Simulation summary

| compound | space group | system | theory | remark | result | experimental value |
|---|---|---|---|---|---|---|
| 1T-hafnium(IV) selenide | #164 | - | r2SCAN+D3(BJ) | - | calculated band gap 0.82 eV | band gap 1.1 eV |
| RbPbRhF6 | #216 | - | r2SCAN meta-GGA | - | electron effective mass 0.93 electron masses | - |
| ScTlF6 | R-3 | - | r2SCAN meta-GGA | - | formation energy -3.11 eV per atom | - |
| MoCo5 | #65 | (100)-plane biaxial strain: +3%, cell clamped out of plane | MACE-MPA-0 (machine-learned potential) | - | energy relative to the unstrained cell 26.00 meV/atom; mean in-plane stress, positive in tension 11.16 GPa | - |
| Ti3Mo5 | #123 | (110)-plane biaxial strain: +2.4% | HSE03 | doubtful | energy relative to the unstrained cell 9.798 meV/atom | - |
| MgMn2Cl6 | #12 | - | CAM-B3LYP | not the ground state | magnetic moment 1.11 μB per atom | - |
| Ca2V2Ni11Pd | #139 | at 6 GPa | PET-OMAD-S (machine-learned potential) | - | volume 11.9 Å³ per atom | - |
| CrNiF6 | #148 | (0001)-plane biaxial strain: -2% | r2SCAN+rVV10 | - | volume 10.7 Å³ per atom | - |
| Pt2AuSn4 | #166 | (0001)-plane biaxial strain: +3%, cell clamped out of plane | DFT (PBEsol) | - | density of states within about 0.2 eV of the Fermi level 0.350 states/eV per atom; energy relative to the unstrained cell 25.52 meV/atom; mean in-plane stress, positive in tension 6.040 GPa | - |
| Cu3AlGa2Te6 | #8 | Cm configuration, 40% heteroatomic pairs | r2SCAN meta-GGA | - | density of states within about 0.4 eV of the Fermi level 0.151 states/eV per atom; energy relative to the P31m order -14.36 meV/atom | - |
| MnRuP | #189 | - | HSE06 hybrid DFT | not the ground state | magnetic moment 1.38 μB per atom | - |
| NbWB2 | #38 | - | v2-sregTM | - | calculated band gap 0.00 eV | - |
| Ti2FeIr2PdZnGa | #24 | +2.4% [100] uniaxial strain, lateral dimensions fixed | HSE06 hybrid DFT | - | calculated band gap 0.00 eV | - |
| La2AgAuO4 | P-1 | +2% uniaxial strain along [010] | HSE06 hybrid DFT | doubtful | hole mass (harmonic mean over directions) 0.852 m_e | - |
| Sc4CoRh5Sn4 | #6 | - | PET-OMat-S (machine-learned potential) | - | formation energy -0.80 eV per atom | - |
| TiVNb16 | #12 | - | r2SCAN meta-GGA | - | density 8.266 g/cm³; mean distance to the nearest neighbour 2.811 Å; lattice constant a 10.39 Å; lattice constant b 9.858 Å; lattice constant c 6.561 Å; β of the conventional cell 108.6 ° | - |
| CdHg3S4 | #160 | - | r2SCAN meta-GGA | doubtful: the gap is so narrow that the bands may be crossed or inverted | calculated band gap 0.10 eV | - |
| Na2BePbP2 | #156 | (0001)-plane biaxial strain: -2% | DFT-LDA | doubtful: the gap is so narrow that the bands may be crossed or inverted | calculated smallest direct gap 0.284 eV | - |
| Cd2MoWO8 | #82 | - | TPSS | doubtful: it includes the strain energy of another functional's geometry | formation energy -1.72 eV per atom | - |
| Sr2TaNbN2O4 | P4cc | at 5 GPa | DD-RSH-CAM | - | calculated smallest direct gap 3.275 eV | - |
| BaPbTi2O6 | Amm2 | +1.6% uniaxial strain along [010] | SCAN | - | energy relative to the unstrained cell 1.639 meV/atom; uniaxial stress, positive in tension 3.246 GPa | - |
| K2Li2HfS4 | #12 | - | DFT (PBEsol) | doubtful | hole mass (harmonic mean over directions) 0.677 m_e | - |
| Ti5C6 | #65 | - | MACE-MPA-0 (machine-learned potential) | - | lowest optical phonon at the zone centre (negative if imaginary) -117.6 cm⁻¹ | - |
| Ba3Cu2O5 | #71 | - | BEEF-vdW | - | density of states within about 0.2 eV of the Fermi level 0.227 states/eV per atom | - |
| Co2PdFe4 | I4mm | - | DFT (PBEsol) | - | density 9.155 g/cm³; mean distance to the nearest neighbour 2.431 Å; lattice constant a 2.797 Å; lattice constant c 20.76 Å; mean distance from the Fe site to its 12 nearest neighbours 2.561 Å | - |
| YHfZr6Cu4 | I4mm | - | HSE06 hybrid DFT | - | calculated band gap 0.00 eV | - |
| C12H14N4O2 | #14 | at 1.5 GPa | rVV10 | - | calculated band gap 2.91 eV | - |
| LiAlSe2 (lithium aluminum diselenide) | #122 | -0.8% uniaxial deformation along [100] | TASK | - | electron effective mass 0.40 electron masses | - |
| RbCoF3 (rubidium cobalt trifluoride) | #164 | - | PBE+U | - | magnetic moment 0.40 μB per atom | - |
| Au5InS4 | #2 | lattice parameters set to Au5BiS4 values | r2SCAN meta-GGA | doubtful: the gap is so narrow that the bands may be crossed or inverted | calculated smallest direct gap 0.361 eV | - |
| SbGaN2 | P3m1 | at 3 GPa | PET-OMat-S (machine-learned potential) | - | volume 15.4 Å³ per atom | - |
| Zr2Ta2NbCo | #12 | - | r2SCAN meta-GGA | - | mean distance from the Co site to its 6 nearest neighbours 2.634 Å | - |